Compound  Space group  System  Method  Result  observed
LiAlO2  P63mc  -  QSGW  least direct gap by QSGW 11.53 eV  -
Lu8B18O27Cl24  R3  -  r2SCAN+rVV10  shear modulus 14 GPa; Young's modulus 36 GPa  -
PdB2S4  I4/m  -  r2SCAN+rVV10  formation energy -0.48 eV/atom  -
LiMnCrCl6  R3  -  DFT-PBE  largest atomic moment 4.32 μB; magnetisation 0.12 T; lead of parallel spins over the best other order -26 meV per magnetic atom  -
Be2(BO3)F  R-3c  -  DFT-r2SCAN  shear modulus 57 GPa; Young's modulus 149 GPa  -
Tl2HgO2  P-3m1  -  r2SCAN+rVV10  formation energy -0.61 eV/atom  -
Li3TlHgSe3  P2221  -  r2SCAN+rVV10  volume 22.5 Å³/atom  -
Ba3Mn9Sb2As6  I-4m2  -  r2SCAN+rVV10  volume 23.4 Å³/atom  -
HfTi2B4  Immm  -  DFT-r2SCAN  volume 10.3 Å³/atom  -
Ti5Sb2S3  R-3m  no spin  DFT-PBE  formation energy -1.01 eV/atom  -
Ca3P3N7  C2221  -  DFT-r2SCAN  magnetic moment 0.00 μB/atom  -
PbVO3  P4mm  -  r2SCAN+U  formation energy -2.06 eV/atom  -
Ba3TiTc2O9  P4/mmm  -  DFT-r2SCAN  magnetic moment 0.00 μB/atom  -
ZnCo2O4  Fd-3m  -  a Pourbaix diagram (r2SCAN+U, with tabulated energies of ions and oxides)  largest share of its atoms other than O and H that dissolve or leave as gas at pH 14 from 0.6 to 1.5 V 0.0 %; volume of the solids with oxygen that it turns into where it is least stable at pH 14 from 0.6 to 1.5 V, over its own 0.0; largest driving force to decompose in water at pH 14 from 0.6 to 1.5 V 0.00 eV per atom  -
Mg2TcO4  C2/c  -  DFT-r2SCAN  density 4.66 g/cm³; energy above competing phases 57 meV/atom; cohesive energy 5.37 eV/atom  -
Na2Fe(SO4)2·2H2O  P-1  -  DFT-r2SCAN  largest atomic moment 3.43 μB; magnetisation 0.00 T; lead of parallel spins over the best other order -4 meV per magnetic atom  -
ordered AgTe0.5S1.5  Cc  -  r2SCAN+rVV10  volume 23.0 Å³/atom  volume = 22.90 Å³/atom (diffraction)
CuAgZn2  I4/mmm  -  DFT-r2SCAN  density 8.93 g/cm³; energy above competing phases 64 meV/atom; cohesive energy 2.45 eV/atom; states at Fermi level 0.24 per eV per atom  -
Li3VO4  Pmn21  -  DFT-r2SCAN  formation energy -2.55 eV/atom  -
Li3FeN2  Ibam  -  DFT-PBEsol  largest atomic moment 2.11 μB; magnetisation 0.00 T; lead of parallel spins over the best other order -219 meV per magnetic atom  -
NpOs2Si2  I4/mmm  -  DFT-r2SCAN  largest atomic moment 3.59 μB; size of the spin polarisation at Fermi level 6 %  -
příbramite (CuSbSe2)  Pnma  -  r2SCAN+D4  volume 23.5 Å³/atom  -
ErNiGa  Pnma  -  DFT-PBE  density 9.26 g/cm³; energy above competing phases -37 meV/atom; states at Fermi level 0.62 per eV per atom  -
Ra2HgWO6  R-3  -  r2SCANh  calculated band gap 3.42 eV  -
CsGaCl4  P21/m  -  optB86b-vdW  formation energy -1.72 eV/atom  -
DyBi2O4I  P4/mmm  -  DFT-PBE  volume 19.0 Å³/atom  volume = 18.23 Å³/atom (diffraction)
FeIBr  Cm  -  r2SCAN+U  largest atomic moment 3.64 μB; magnetisation 0.00 T; lead of parallel spins over the best other order -1 meV per magnetic atom  -
CaBe(CO3)2  P-4  -  DFT-r2SCAN  density 2.02 g/cm³; cohesive energy 5.98 eV/atom  -
B2 RuAl  -  -  DFT-PBE  density 7.85 g/cm³; energy above competing phases -73 meV/atom; cohesive energy 5.73 eV/atom; states at Fermi level 0.83 per eV per atom  density = 7.95 g/cm³ (B2)
MgSO4  Cmcm  -  r2SCAN+rVV10  formation energy -2.18 eV/atom  formation enthalpy = -1284.9 kJ/mol, or -2.2195 eV/atom (298 K)
CoIrGe2  P21/m  -  DFT-r2SCAN  bulk modulus 157 GPa  -
Mg2BN2Cl  Imm2  -  DFT-r2SCAN  shear modulus 25 GPa; Young's modulus 68 GPa  -